DFT (PBE) predicts that CaFe2Se4 (I41/amd) has a volume of 22.0 Å³/atom.

PBE+D3(BJ) predicts that CuAu-ordered AlAs2Ga (P-4m2) has a volume of 23.0 Å³/atom.

DFT (r2SCAN) gives HfO6Sr2Ti (Pmm2) a volume of 13.0 Å³/atom.

DFT (PBE) gives tricopper silicide (Fm-3m) a volume of 12.3 Å³/atom.

DFT (PBE) predicts that MnZnSb2O7 (C2) has a volume of 15.0 Å³/atom.

DFT-LDA predicts that CdI2-type ferrous bromide has a volume of 22.6 Å³/atom. In experiments on it, the volume is 25.63 Å³/atom (293 K, diffraction).

DFT (PBEsol) gives ZnS (P3m1) a volume of 19.2 Å³/atom. In experiments on ZnS (8-layer polytype, P63mc), the volume is 19.71 Å³/atom (diffraction).

PBE+U gives Cs3MgCo2F9 (P63/mmc) a volume of 16.2 Å³/atom.